Ba$_{2}$HgGa$_{2}$O$_{6}$ (#166) | DFT-r2SCAN (remark: doubtful: it includes the strain energy of another functional's geometry) | formation energy from the elements: -1.90 eV atom⁻¹
KTaO$_{3}$ (potassium tantalum oxide) (#221), (001) in-plane biaxial strain of -3.6% | DFT-PBEsol | lowest optical-branch frequency at the BZ center (negative for an imaginary mode): -196.6 cm⁻¹ | relative permittivity ε$_{r}$ (electronic contribution, averaged over directions): 5.431 | orientationally averaged refractive index in the long-wavelength limit: 2.331 | double refraction (n$_{e}$ − n$_{o}$): 0.027 [experiment: unstrained KTaO3 (Pm-3m): electronic permittivity 4.592, refractive index 2.2 (at 632.8 nm)]
Fe$_{3}$Co$_{2}$Ni (#123) | DFT-r2SCAN | net magnetic moment μ: 2.21 μB/atom
Pb$_{3}$Se$_{2}$Te (#71), uniaxial strain ∥ [010]: -2.4% | GFN1-xTB (tight binding) | average volume per atom: 26.7 Å³ per atom
ordered Cd$_{0.375}$Zn$_{0.625}$S$_{0.625}$Se$_{0.375}$ (#8), uniaxial strain ∥ [010]: +1.6% | SevenNet-0 (machine-learned potential) | total energy per atom referenced to zero strain: 1.028 meV/atom | uniaxial tensile stress (negative in compression): 0.869 GPa
In$_{7}$Te$_{10}$ (#155) | PET-MAD-S 1.6 (machine-learned potential) | average volume per atom: 37.4 Å³ per atom [experiment: volume 35.52 Å³/atom (diffraction)]
K$_{8}$VO$_{6}$ (#36) | DFT-r2SCAN | net magnetic moment μ: 0.07 μB/atom
Cs2LiBiBr6 (Fm-3m), +1% uniaxial strain along [111] | GLLB-SC | hole conductivity effective mass (directional harmonic mean): 1.576 m_e
cubic perovskite lead metastannate | WC | calculated E$_{g}$^dir: 1.913 eV [experiment: PbSnO3 (Fd-3m): band gap 2.8 eV (powder, UV-vis diffuse reflectance)]
Pd$_{3}$PtGe$_{2}$Si$_{2}$ (#6) | AM05 | average volume per atom: 15.4 Å³ per atom
Ta$_{2}$TiVO$_{8}$ (#44) | revTPSS | calculated energy gap: 0.00 eV
LaRh$_{3}$ (#166), uniaxial strain ∥ [11$\bar{2}$0]: +2% | PET-OMat-S (machine-learned potential) | average volume per atom: 18.5 Å³ per atom [experiment: unstrained LaRh3 (R-3m): volume 18.06 Å³/atom (diffraction)]
RuO$_{4}$ (ruthenium tetraoxide) (#15) | r²SCAN+D3(BJ) | minimum first-shell coordination distance d$_{min}$ of Ru: 1.688 Å | distance from Ru to its farthest first-shell neighbor: 1.689 Å
ordered Si$_{0.5}$Ge$_{1.5}$N$_{2}$O (#1), uniaxial strain ∥ [010]: -0.8% | PBE+D3(BJ) | electron band mass: 0.39 m_e
CsLaP$_{2}$O$_{7}$ (#123) | SevenNet-l3i5 (machine-learned potential) | average volume per atom: 12.5 Å³ per atom
ψ-Au$_{3}$In$_{2}$, (0001) in-plane biaxial strain of +1% | DFT-PBEsol | calculated energy gap: 0.00 eV